Simulation summary

In the lab, LaNbO4 (monoclinic, C2/c) shows a density of 5.906 g/cm³ (powder, X-ray density, XRD unit cell). Calculations on lanthanum niobate in No. 115 with LDA yield a theoretical density of 6.813 g cm⁻³, an average distance from each atom to its closest neighbor of 2.146 Å, a unit cell dimension a of 3.581 Å, a unit-cell edge length c of 5.623 Å and an average distance from the La site to its 4 nearest neighbors of 2.272 Å.

Calculations on Sc2Ta2Al3GaSi4 in No. 5 ((001)-plane biaxial strain: -3%) with r2SCAN yield a D(E) averaged from about 0.4 eV below to about 0.4 eV above EF of 0.587 states/eV per atom.

With MACE-MPA-0 (machine-learned potential), we obtain for Sr2ZrTiO6 in No. 25 a mean atomic volume of 13.8 Å^3/atom.

Calculations on Mn6InGaN2 in No. 123 ((001)-plane biaxial strain: -3%) with MACE-MPA-0 (machine-learned potential) yield a strain energy of 16.69 meV/atom and a half-trace of the in-plane stress tensor (compression negative) of -8.070 GPa.

With AM05, we obtain for L12 Ni3Ge (pressure: 2 GPa) a mean atomic volume of 10.9 Å^3/atom.

In experiments on CdS (F-43m), the highest zone-centre phonon is 246 cm⁻¹ (film, 4.1 nm, 100 K, in situ resonant Raman). With PBEsol, we obtain for NaCl-type cadmium sulfide (remark: without LO-TO splitting) a highest Γ-point phonon frequency of 143 1/cm.

With GLLB-SC, we obtain for KNaH2Te2 in No. 6 (+3.6% [010] uniaxial strain) a hole effective mass (harmonic mean over directions) of 0.826 mₑ.

Calculations on Ga6PAs3Sb2 in P3m1 with MACE-MPA-0 (machine-learned potential) yield a mean atomic volume of 20.3 Å^3/atom.